First-principles data

[PET-OMat-S (machine-learned potential)] ErVO3 in No. 221: mean atomic volume = 11.6 Å3/atom
[PET-OMat-S (machine-learned potential)] Sr2FeO3Cl in No. 129, under uniaxial strain of +1.5% in the [110] direction: mean atomic volume = 16.6 Å3/atom [observed: unstrained Sr2FeO3Cl (P4/nmm): volume = 15.72 Å³/atom (diffraction)]
[revPBE] Bi2As2SeS3Te2, nanosheet, keeping the Bi2Sb2SeS3Te2 lattice (remark: doubtful): CBM depth below vacuum = 4.98 eV
[PBE+U] Li3V2FeO6 in No. 2: mean atomic volume = 9.4 Å3/atom
[DFT (PBE)] Cd6S3SeTe2 in No. 156: mean atomic volume = 29.9 Å3/atom
[DFT (PBEsol)] LaNiGa2 in No. 65, under 6 GPa pressure: DOS near E_F (about ±0.2 eV) = 0.698 states/eV per atom
[MACE-MPA-0+D3(BJ) (machine-learned potential)] Ti3Pt3GeSi2 in No. 174, [1-100], [0001] shear strain component = +2.25%: strain energy = 2.602 meV per atom, τ = 2.527 GPa
[PET-OMat-S (machine-learned potential)] Zr2GeSiO8 in P-4m2, -1.5% biaxial strain in the (100) plane: mean atomic volume = 24.6 Å3/atom
[PBE+U] EuCo9Ge2 in No. 141: maximum local spin moment = 6.690 Bohr magnetons
[DFT (PBE)] Y2Ga2AlN5 in No. 107: calculated band-gap energy = 0.45 eV
[MEAM (force field)] hcp Cu, biaxial ε_∥ = +3%, (11-20) plane: strain energy = 15.13 meV per atom, ⟨σ_∥⟩ (tension positive) = 6.746 GPa
[TPSS] antiperovskite MgCo3C: DOS near E_F (about ±0.2 eV) = 0.484 states/eV per atom, spin polarization around the Fermi energy = -55.78 %, maximum local spin moment = 0.411 Bohr magnetons